LiCoV₄O₈ [F4̄3m, no. 216], species: O2
functional: r²SCAN
energy required to liberate one O₂ molecule: 5.25 eV per molecule
mass of O₂ liberated in step 1 per unit mass of starting material: 2.8 %

KNa₃Nb₂SbAsO₁₂ [C2/m, no. 12]
functional: r²SCAN
net magnetization: 0.00 μB per atom

Ca₄Ti₃O₁₀ [P2₁/c, no. 14]
functional: HSE06
formation enthalpy: -3.24 eV atom⁻¹
experiment: Ca4Ti3O10 (Pbca): formation enthalpy -5671.7 kJ/mol (298 K)

YCuSn [P6₃mc, no. 186]
functional: r²SCAN
crystal density: 6.98 g cm⁻³
energy relative to competing phases: 8 meV atom⁻¹
cohesion energy: 4.43 eV atom⁻¹
density of states at the Fermi level: 0.12 per eV per atom

K₃TlNbO₃F₃ [R3c, no. 161]
functional: r2SCAN+rVV10
net magnetization: 0.00 μB per atom

HgBeSe₂ [I4̄2d, no. 122]
functional: DD-r2SCANH with spin-orbit coupling
computed electronic band gap: 1.99 eV

NaAc₃CdO₆ [R3̄c, no. 167]
functional: r²SCAN
formation enthalpy: -2.85 eV atom⁻¹

Mg3TeSe2 [Cc]
functional: DD-r2SCANH with spin-orbit coupling
smallest vertical gap relative to the band gap E_g, both from DD-r2SCANH: 0.00 eV

Nb₂VN₃ [P6̄2m, no. 189]
functional: r²SCAN
crystal density: 7.63 g cm⁻³
energy relative to competing phases: 62 meV atom⁻¹
cohesion energy: 6.60 eV atom⁻¹
density of states at the Fermi level: 0.09 per eV per atom

KBa₃Ge₂Ta₂O₁₂ [Pn3̄m, no. 224]
functional: r²SCAN
crystal density: 7.34 g cm⁻³
energy relative to competing phases: 153 meV atom⁻¹
cohesion energy: 5.90 eV atom⁻¹
density of states at the Fermi level: 0.14 per eV per atom

Lu₂YC [P3m1, no. 156], pH: 7
functional: a Pourbaix diagram (r2SCAN+D4, with tabulated energies of ions and oxides)
Pourbaix decomposition energy at pH 7 and 0 V: 4.35 eV atom⁻¹
mole fraction of constituent elements other than O and H leached or evolved as gas at 0 V, pH 7: 100 %
volume ratio of oxygen-containing solid products to the parent phase at pH 7 and 0 V: 0.0

PtGaSe [P2₁/c, no. 14]
functional: r²SCAN
crystal density: 10.14 g cm⁻³
energy relative to competing phases: 2 meV atom⁻¹
cohesion energy: 4.32 eV atom⁻¹

VNiB₃ [Pmma, no. 51], (113) surface plane, no spin
functional: r²SCAN
surface energy per unit area: 2.01 J m-2

CuZn₂AlS₄ [I4̄2m, no. 121]
functional: r²SCAN
computed direct band gap: 2.20 eV

yttrium oxide carbodiimide [P3̄m1, no. 164], (101̄1) surface plane
functional: band alignment in G0W0 (on r2SCAN's bands)
G0W0 ionization potential of the most stable surface: 7.22 eV
E_vac − E_CBM (G0W0, most stable face): 1.26 eV

SrCdGe [Pnma, no. 62], elements: metals
functional: r2SCAN+rVV10
minimum site-exchange energy of two unlike atoms: 1.36 eV

chalcopyrite cadmium germanium diphosphide [I4̄2d, no. 122]
functional: r²SCAN
computed direct band gap: 1.25 eV
experiment: band gap 1.8 eV (chalcopyrite, 298 K)

Ti₂RuBi [P4/nmm, no. 129]
functional: r²SCAN
shear modulus: 23 GPa
elastic modulus: 58 GPa

Ba2SrAs2 [P21/c]
functional: DD-r2SCANH with spin-orbit coupling
smallest vertical gap relative to the band gap E_g, both from DD-r2SCANH: 0.00 eV

Li₂BaSrP₂ [Pnnm, no. 58], (010) surface plane
functional: r²SCAN
ionization potential: 3.13 eV

CaAu₂Te₂ [I4₁/amd, no. 141]
functional: r2SCAN+rVV10
V/N: 28.9 Å³/atom

Co₂GeSi [P2₁, no. 4]
functional: r²SCAN
net magnetization: 0.00 μB per atom

copper aluminium ditelluride [P2₁/c, no. 14]
functional: HSE06
computed direct band gap: 2.39 eV
experiment: CuAlTe2 (chalcopyrite, I-42d): band gap 2.06 eV (300 K)

YAuS2 [R-3m]
functional: r²SCAN
net magnetization: 0.00 μB per atom